First-principles data

Crystal & Space group & Method & Atomic volume [Å3/atom] & lab value \\
\hline
MgScGaO$_{4}$ & #74 & r²SCAN & 10.9 & - \\
BaYb$_{6}$Si$_{7}$O$_{24}$ & #11 & r²SCAN & 12.9 & volume 12.92 Å³/atom (diffraction) \\
Ta2Ru5Ge & Pbam & r²SCAN & 14.5 & - \\
Rb$_{3}$BiO$_{3}$ & #198 & r²SCAN & 24.2 & - \\
BaAgCu$_{2}$F$_{8}$ & #82 & r²SCAN & 13.4 & - \\
RbTa3O6(TeO3)2 & Pbcm & r²SCAN & 14.5 & - \\
Ba$_{2}$PdGa$_{4}$Ge$_{3}$ & #115 & r²SCAN & 22.4 & - \\
KTlBe$_{2}$Cl$_{6}$ & #15 & r2SCAN+rVV10 & 27.2 & - \\
La$_{3}$CoBi & #62 & r2SCAN+rVV10 & 30.1 & - \\
Ti2CrNiRh2Al2 & P-4m2 & r²SCAN & 13.7 & - \\
C$_{5}$H$_{9}$N$_{2}$O$_{4}$P & #4 & r2SCAN+rVV10 & 9.3 & volume 9.61 Å³/atom (120 K, diffraction) \\
K$_{4}$Sb$_{3}$ & #63 & r2SCAN+rVV10 & 39.3 & - \\